Calculations on rhombohedral cesium tantalate [R-3] with LDA (remark: doubtful: it relaxed to a cell whose proportions differ from the given one's by over 8%) yield a mean atomic volume of 17 Å³ per atom. Calculations on orthorhombic cobalt monosilicide [Pnma] (-2.4% isotropic strain within the (001) plane) with HSE yield a wavenumber of the lowest-lying optical phonon at the Brillouin zone centre (negative if imaginary) of 136.9 cm⁻¹. Calculations on IrCu2 [P-3m1] with vdW-DF-C09 (remark: without LO-TO splitting) yield a highest-frequency Γ mode without LO–TO splitting of 256 cm⁻¹. With PET-OMat-S (machine-learned potential), we obtain for tetragonal Hf4FeNi [P4/mmm] an isotropic shear modulus μ (Hill approximation) of 44.88 GPa, a Hill-averaged Young's modulus of 120.3 GPa, a C11 of 218.8 GPa, a C12 of 72.19 GPa, a C13 of 96.70 GPa and a C33 of 165.9 GPa. With GGA-PBEsol, we obtain for hexagonal MgCu6In [P-6m2] (remark: without LO-TO splitting) a highest-frequency Γ mode without LO–TO splitting of 295 cm⁻¹. With SevenNet-l3i5 (machine-learned potential), we obtain for orthorhombic YAl3Si2O10 [Pnn2] a formation enthalpy of -2.9 eV atom⁻¹. With rVV10, we obtain for LaSc2F3At6 [Cm] (on the lattice of LaY2F3At6) a computed smallest valence-to-conduction band gap at the same k-point of 1.424 eV. With r²SCAN, we obtain for tetragonal ScAg2Ga [P4/mmm] a formation enthalpy of -0.2 eV atom⁻¹. With r²SCAN+D3(BJ), we obtain for cubic lutetium niobate [F-43m] (remark: without LO-TO splitting) a highest-frequency Γ mode without LO–TO splitting of 972 cm⁻¹. Calculations on cubic Laves phase TiCo2 with SG4 yield an electronic density of states near the Fermi level (within about 0.2 eV) of 1.389 states/eV per atom. Calculations on NbNiSn [F-43m] (at 3 GPa) with HSE12s yield a mean atomic volume of 17 Å³ per atom. Calculations on orthorhombic CdHg3TeSSe2 [Amm2] with HSE (remark: doubtful: it includes the strain energy of another functional's geometry) yield a formation enthalpy of -0.3 eV atom⁻¹. Calculations on monoclinic Sr9P5N [Cm] with HSE yield a formation enthalpy of -1.0 eV atom⁻¹. Calculations on Sr2Ni2Si5Ge [Amm2] (at 4 GPa) with r²SCAN yield a mean atomic volume of 17 Å³ per atom. With vdW-DF, we obtain for tetragonal BaMgAsBr [P4/nmm] (+2% isotropic strain within the (110) plane) a strain energy of 4.657 meV/atom and a direction-averaged in-plane stress σip (positive for tension) of 1.151 GPa. With WC, we obtain for Co2FeSi [Fm-3m] (+2.25% biaxial strain in the (001) plane, other dimensions held) an electronic density of states near the Fermi level (within about 0.2 eV) of 1.119 states/eV per atom, a ⟨vF⟩ of 2.171 10⁵ m/s, a spin polarization near EF of -66.18 % and a maximum local spin moment of 2.792 μ_B. Experiment gives unstrained Co2FeSi (L2_1 full Heusler, Fm-3m) an ordered moment of 2.6 μB (for Fe, 300 K, XMCD at L2). Calculations on tetragonal HfNb2N [P4/nmm] with PET-OMat-S (machine-learned potential) yield a wavenumber of the lowest-lying optical phonon at the Brillouin zone centre (negative if imaginary) of 67.55 cm⁻¹. With r²SCAN, we obtain for tetragonal Li2TlNO4 [I-42m] a crystal density of 5.371 g/cc, an average nearest-neighbor distance of 1.735 Å, a lattice parameter a of 5.148 Å, a length of lattice vector c of 6.911 Å and a mean bond length between the N site and its 4 nearest neighbours of 1.385 Å. Calculations on ZnGa7 [Fm-3m] with PET-OMat-S (machine-learned potential) yield a C11 of 46.17 GPa, a C12 of 42.61 GPa and a C44 of -3.15 GPa. With GGA-PBEsol, we obtain for monoclinic MnNi2 [C2/m] (remark: not the ground state) an electronic density of states near the Fermi level (within about 0.2 eV) of 1.207 states/eV per atom, a spin polarization near EF of 24.26 %, an isotropic shear modulus μ (Hill approximation) of 89.71 GPa, a Hill-averaged Young's modulus of 229.8 GPa, a maximum local spin moment of 3.042 μ_B and a Poisson's ratio (Voigt–Reuss–Hill average) of 0.281. With SG4, we obtain for cubic barium disilicide [P4332] (+2% isotropic strain within the (111) plane) a strain energy of 7.867 meV/atom and a direction-averaged in-plane stress σip (positive for tension) of 2.535 GPa. With PET-OMAD-S (machine-learned potential), we obtain for LaZnSi [P-6m2] (+3% biaxial strain in the (0001) plane, other dimensions held) (remark: without LO-TO splitting) a highest-frequency Γ mode without LO–TO splitting of 276 cm⁻¹. Calculations on trigonal In6NP2As3 [P3m1] (+2% isotropic strain within the (0001) plane) with r²SCAN+D3(BJ)-ATM yield a mean atomic volume of 26 Å³ per atom. With MACE-MPA-0 (machine-learned potential), we obtain for hexagonal VNbC2 [P-6m2] a C44 of 95.18 GPa and a Poisson's ratio (Voigt–Reuss–Hill average) of 0.380. Calculations on cubic RbCs2As [Fm-3m] with vdW-DF3-opt1 yield a computed band gap of 0.4 eV. Calculations on cubic chromium monosilicide [P213] with r²SCAN (remark: without LO-TO splitting) yield a highest-frequency Γ mode without LO–TO splitting of 493 cm⁻¹. With PET-OMAD-S (machine-learned potential), we obtain for trigonal B3AlAsSb3 [P3m1] an isotropic shear modulus μ (Hill approximation) of 45.65 GPa, a Hill-averaged Young's modulus of 116.4 GPa, a C11 of 134.0 GPa, a C12 of 52.71 GPa, a C13 of 52.96 GPa and a C33 of 203.8 GPa. With optB88-vdW, we obtain for rhombohedral KMg4Sb3 [R-3m] a hole eff. mass (directional harmonic avg.) of 0.269 m_e, an isotropic shear modulus μ (Hill approximation) of 19.50 GPa, a Hill-averaged Young's modulus of 47.93 GPa, a C11 of 65.96 GPa and a C12 of 23.81 GPa. Calculations on orthorhombic BaSr5Si2O10 [Fmm2] with evGW@r²SCAN yield a computed smallest valence-to-conduction band gap at the same k-point of 6.129 eV. With SevenNet-0 (machine-learned potential), we obtain for orthorhombic ScMgAl [Imma] a mean atomic volume of 21 Å³ per atom. With PET-OMat-S (machine-learned potential), we obtain for Na2Ag2Br3I [C2] a bulk modulus of 18 GPa. With SevenNet-l3i5+D3(BJ) (machine-learned potential), we obtain for NaAgO2 [C2/c] a formation enthalpy of -0.6 eV atom⁻¹.